Simulation summary

r²SCAN+SOC run on TaHfRu6 [P4/mmm] finished: average volume per atom = 14.8 Å3/atom
HSE06 run on rhombohedral LaCuO3, -1% biaxial strain parallel to (10-10) finished: average volume per atom = 11.6 Å3/atom; vs expt.: unstrained LaCuO3 (R-3c): volume 11.54 Å³/atom (diffraction)
r2SCAN run on MoMn2Al [Fm-3m], -4.5% biaxial strain in the (001) plane (remark: doubtful) finished: average volume per atom = 14.1 Å3/atom
PET-OMat-S (machine-learned potential) run on YNiSb [P63/mmc] finished: average volume per atom = 21.1 Å3/atom; vs expt.: YNiSb (F-43m): volume 20.96 Å³/atom (diffraction)
HSE06+D3 run on SnCl3Br [Pmn21, no. 31], at 1.5 GPa finished: average volume per atom = 30.3 Å3/atom
PBEsol run on Y2Ir2Ga [Immm, no. 71] finished: average volume per atom = 19.6 Å3/atom
PET-OMAD-S (machine-learned potential) run on Y2ScInN4 [R3m, no. 160] finished: average volume per atom = 13.0 Å3/atom
PBEsol run on Ir2B3 [P63/mmc] finished: average volume per atom = 10.0 Å3/atom
r2SCAN run on Rh2CuGa [Fm-3m, no. 225] finished: average volume per atom = 13.1 Å3/atom
PET-OMat-S (machine-learned potential) run on GaAl2P2Sb [I-4m2, no. 119], at 3 GPa finished: average volume per atom = 22.8 Å3/atom
r2SCAN run on MnPtF6 [R-3, no. 148], under uniaxial strain of +1% in the [11-20] direction finished: average volume per atom = 13.4 Å3/atom; vs expt.: unstrained MnPtF6 (R-3): volume 13.30 Å³/atom (diffraction)
r2SCAN run on Na2Cu2ZrS4 [C2/m] finished: average volume per atom = 18.5 Å3/atom
PBEsol run on B3 BeS, +2% biaxial strain parallel to (111) finished: average volume per atom = 14.6 Å3/atom
PBEsol run on ordered Ga0.8Al0.2N [R3m, no. 160] finished: average volume per atom = 11.2 Å3/atom
r2SCAN run on Rb2Na2HfTe4 [C222, no. 21] finished: average volume per atom = 42.8 Å3/atom
PBEsol run on BaCaSnO4 [Cmcm, no. 63] finished: average volume per atom = 15.0 Å3/atom